DFT results

We ran PET-OMat-S (machine-learned potential) on Ni3S (Cmcm) (+4.5% biaxial strain parallel to (001)) (remark: without LO-TO splitting) and found that its highest phonon wavenumber at q = 0 (without LO–TO splitting) is 402 cm-1.

When CdScRbF6 (P312) is calculated with r²SCANh, the theoretical min. direct gap is 7.025 eV.

When AlNaAsH (P63mc) is calculated with GGA-PBEsol, the cell volume per atom is 18.4 Å^3/atom.

We ran GGA-PBEsol on InCuSSe (Cc) and found that its formation energy from the elements is -0.46 eV/atom.

We ran rVV10 on MoW3S5Se3 (P3m1) ([11-20] axis strained uniaxially by +1.6%) and found that its lowest optical-branch frequency at the BZ center (negative for an imaginary mode) is 14.97 cm-1.

When Zn2HgMg2Se5 (R3m) (uniaxially strained by +3% along [11-20], zero transverse strain) is calculated with GGA-PBEsol, the theoretical min. direct gap is 0.428 eV.

When β-silver aluminum oxide (uniaxially strained by +4.5% along [001], zero transverse strain) is calculated with GGA-PBEsol (remark: without LO-TO splitting), the highest phonon wavenumber at q = 0 (without LO–TO splitting) is 787 cm-1. In experiments on unstrained AgAlO2 (3-layer polytype, R-3m), the highest zone-centre phonon is 711 cm⁻¹ (powder, Raman).

We ran GGA-PBEsol on HgCd3Sb4AsP3 (Cm) and found that its K_0 is 45 GPa.

We ran GGA-PBEsol on SiSnO4 (P21/c) and found that its Voigt–Reuss–Hill shear modulus is 131.2 GPa, its VRH Young's modulus is 329.6 GPa, its Poisson's ratio from the Hill-averaged bulk and shear moduli is 0.256, its longitudinal acoustic velocity (polycrystalline average) is 8.219 km s⁻¹ and its polycrystalline transverse sound velocity is 4.706 km s⁻¹.

We ran GGA-PBEsol on Cs2Rb2OBr2 (I4/mmm) (remark: doubtful) and found that its static dielectric constant κ is 9.5.

We ran TM on ZrPt7 (Fm-3m) and found that its formation energy from the elements is -0.48 eV/atom.

We ran GGA-PBEsol on ZnCoTi (Cmcm) and found that its formation energy from the elements is -0.34 eV/atom.

When AlGa3InAs2Sb3 (Cm) (at p = 1.5 GPa) is calculated with HSE, the theoretical min. direct gap is 0.981 eV.

We ran GGA-PBEsol on Cd5Mg2Se2Te5 (R3m) and found that its harmonic mean of the directional hole effective masses is 0.206 m_0.

We ran HSE on Sr2PdPtPb6 (Amm2) and found that its formation energy from the elements is -0.47 eV/atom.

When magnesium orthotitanate (C2/m) is calculated with PET-OMat-S+D3(BJ) (machine-learned potential), the cell volume per atom is 11.7 Å^3/atom.

We ran r²SCAN+rVV10 on Sr2Sb2O2S3 (C2/m) (-1.2% biaxial strain parallel to (001)) and found that its E_strained − E_unstrained is 2.426 meV/atom and its average of the two in-plane principal stresses (tension taken as positive) is -1.521 GPa.

When Nb2Hf2C3N (Pmmm) is calculated with GGA-PBEsol, the θ_D from the mean sound velocity is 621.8 K.

When Ga2In2PSbAs2 (Pm) is calculated with GGA-PBEsol (remark: without LO-TO splitting), the highest phonon wavenumber at q = 0 (without LO–TO splitting) is 311 cm-1.

We ran r²SCAN on Ta2Ti2CN3 (Pm) and found that its mass per unit volume is 10.10 g/cm3, its mean nearest-neighbour (NN) spacing is 2.187 Å, its unit-cell parameter a is 5.586 Å, its cell length b is 2.952 Å, its c-axis length is 5.811 Å and its lattice angle β of the conventional cell is 118.6 °.

We ran PET-OMat-S (machine-learned potential) on CoAs (Pnma) and found that its cell volume per atom is 13.4 Å^3/atom. In experiments on it, the volume is 13.52 Å³/atom (diffraction).

We ran evGW0@PBEsol on AuScO2 (R-3m) and found that its theoretical VBM–CBM gap is 3.22 eV.

We ran LDA on delafossite CuInO2 (R-3m) and found that its cell volume per atom is 13.3 Å^3/atom. Experimentally, it has a volume of 13.60 Å³/atom (diffraction).

When BiSc4Sb3S4 (I4mm) is calculated with HSE, the formation energy from the elements is -1.31 eV/atom.